[r2SCAN+D3(BJ)] As2S3 (space group C2/m) (remark: without LO-TO splitting): highest optical phonon frequency at Γ = 357 1/cm
[PBE+D3(BJ)] BiSb3Te6 (space group R3m), under uniaxial strain of +1% in the [1-100] direction, other dimensions fixed: ⟨d_NN⟩ = 3.052 Å, d_min(Bi–first shell) = 3.063 Å, maximum first-shell Bi–neighbour separation r_max = 3.243 Å
[GFN1-xTB (tight binding)] NbSSe (space group R3m): mean density of states in a window of roughly ±0.2 eV centred on E_F = 1.437 states/eV per atom, avg. Fermi velocity v_F = 1.213 10⁵ m/s
[SCAN] TiCoPtAl (space group P4mm), fixed TiCoNiAl cell: mean density of states in a window of roughly ±0.2 eV centred on E_F = 0.943 states/eV per atom, avg. Fermi velocity v_F = 3.144 10⁵ m/s
[DFT (LDA)] Ga4N3Cl3, ultrathin sheet: hole effective mass m_h* harmonically averaged over directions = 2.128 m_e
[WC] NbV (space group Pm-3m): mean density of states in a window of roughly ±0.2 eV centred on E_F = 1.787 states/eV per atom, avg. Fermi velocity v_F = 4.183 10⁵ m/s
[DFT (PBEsol)] Nb2SeTe3, sheet, -0.8% uniaxial strain along a shortest lattice vector: a-axis length = 3.513 Å, cell parameter along the b axis = 6.220 Å, ⟨d_NN⟩ = 2.667 Å, geometric thickness (center to center of the outermost atoms) = 3.779 Å, d_min(Se–first shell) = 2.556 Å, maximum first-shell Se–neighbour separation r_max = 2.560 Å
[DFT (PBE)] La2PbTiO6 (space group R-3), biaxially strained by +3.6% in the (0001) plane: mean atomic volume = 16.3 Å³/atom
[DFT (PBE)] Hf3Ti4N7 (space group Immm): mean density of states in a window of roughly ±0.4 eV centred on E_F = 0.390 states/eV per atom
[DFT (PBEsol)] Cs4PF (space group Pmn2_1): a-axis length = 5.677 Å, cell parameter along the b axis = 8.675 Å, lattice parameter c = 10.70 Å, volumetric mass density = 3.664 g cm⁻³, ⟨d_NN⟩ = 3.013 Å, d_min(P–first shell) = 3.445 Å
[MACE-MPA-0 (machine-learned potential)] Hf2RuTiO8 (space group C222): lowest zone-center optical phonon frequency (negative if imaginary) = 61.84 1/cm
[DFT (PBE)] YScO3 (space group P6_3/mmc): enthalpy of formation = -3.55 eV per atom
[PBE+U] TlFePO4 (space group C2/c): enthalpy of formation = -2.13 eV per atom
[PBE+D3(BJ)] CuSbSe2 (space group P4mm): enthalpy of formation = -0.01 eV per atom; vs measured: CuSbSe2 (Pnma): formation enthalpy = -98.49 kJ/mol (powder, 298 K, EMF)
[PET-OMat-S (machine-learned potential)] PtMg2 (space group Fm-3m): mean atomic volume = 20.7 Å³/atom
[DFT (PBE)] Co2NiSi6 (space group I4/mmm), biaxially strained by +1.2% in the (001) plane: mean density of states in a window of roughly ±0.2 eV centred on E_F = 0.254 states/eV per atom, ΔE vs. the undeformed cell = 2.514 meV per atom, mean in-plane stress σ_∥ (positive = tensile) = 2.376 GPa